When rhombohedral TiBaO<sub>3</sub> (-0.8% uniaxial strain along [1-100]) is calculated with PET-OMat-S+D3(BJ) (machine-learned potential), the mean atomic volume is 13.1 A^3/atom. Measurements on unstrained TiBaO3 (R3m) find a volume of 12.84 Å³/atom (diffraction).
We ran DFT-HSE06 on Al<sub>2</sub>In<sub>3</sub>N<sub>3</sub>Sb<sub>2</sub> [R3m, No. 160] and found that its mean atomic volume is 19.5 A^3/atom.
We ran PET-OMAD-S (machine-learned potential) on BiAlCdS [R3m, No. 160] and found that its mean atomic volume is 28.1 A^3/atom.
When SnSi<sub>3</sub> [Pmmn, No. 59] (-2.25% biaxial strain in the (010) plane) is calculated with DFT-HSE06, the mean atomic volume is 22.6 A^3/atom.